[DFT (r2SCAN)] CdHgZn₂Se₄ (space group No. 6), Al-on-Hg substitution (Al_{Hg}), 1 in every 4 substituted: a = 6.913 Å, unit-cell parameter b = 4.153 Å, length of lattice vector c = 7.166 Å, ⟨d_NN⟩ (dopant site, 4-fold coordination) = 2.413 Å, volume change per atom = -0.445 %
[DFT (r2SCAN)] germanium phosphide (GeP), Se-on-P substitution (Se_{P}) in a sheet, 1 in every 24 substituted: a = 3.633 Å, geometric thickness (center to center of the outermost atoms) = 4.622 Å, ⟨d_NN⟩ (dopant site, 3-fold coordination) = 2.486 Å, change in the in-plane area per atom = 0.097 %
[DFT (r2SCAN)] Tl₂PbHfS₄ (space group No. 15): a = 15.59 Å, unit-cell parameter b = 8.277 Å, length of lattice vector c = 6.776 Å [experimental value: a = 15.47, b = 8.226, c = 6.71 Å (on the paper's own axes)]
[hybrid DFT (HSE06)] aluminum tetraoxycarbide (Al₄CO₄) (space group No. 36), Mn-on-Al substitution (Mn_{Al}) (site 3 of 3), 1 in every 24 substituted: a = 5.754 Å, unit-cell parameter b = 8.530 Å, length of lattice vector c = 9.125 Å, ⟨d_NN⟩ (dopant site, 4-fold coordination) = 1.957 Å, volume change per atom = 0.415 %
[DFT (r2SCAN)] BaLaPt₈B₂ (space group No. 191): a = 5.577 Å, length of lattice vector c = 7.605 Å
[DFT-PBEsol] ZnSnSbBi, (11-20) surface slab, around 9 Å in thickness, indices relative to the ordered structure's axes: a = 7.757 Å, unit-cell parameter b = 7.849 Å, mean nearest-neighbour distance = 2.725 Å, geometric thickness (center to center of the outermost atoms) = 7.748 Å
[DFT (r2SCAN)] BaMnP₂S₈ (space group No. 147), Si-on-P substitution (Si_{P}), 1 in every 6 substituted: a = 5.896 Å, length of lattice vector c = 8.611 Å, ⟨d_NN⟩ (dopant site, 4-fold coordination) = 2.125 Å, volume change per atom = -0.131 %
[DFT-PBEsol] AuInTe₂ (space group No. 4), As-on-Te substitution (As_{Te}) (4-fold site), 1 in every 16 substituted: a = 6.521 Å, unit-cell parameter b = 4.440 Å, length of lattice vector c = 7.745 Å, ⟨d_NN⟩ (dopant site, 4-fold coordination) = 2.628 Å, volume change per atom = -1.743 %